At the DFT-r2SCAN level, Li2NiMn3O8 [R-3m] (remark: not the ground state) shows a largest spin moment on one atom of 2.573 μB. Experimentally, LiNi0.5Mn1.5O4 (P4332) has an ordered moment of 2.8 μB (for Mn, at 5 K, by neutron diffraction, on a powder).

According to rev-vdW-DF2, Ge2SbGaTe5 [P3m1] ((0001)-plane biaxial strain: +3%, cell clamped out of plane) has an energy relative to the unstrained cell of 14.10 meV/atom and a mean in-plane stress, positive in tension of 2.578 GPa.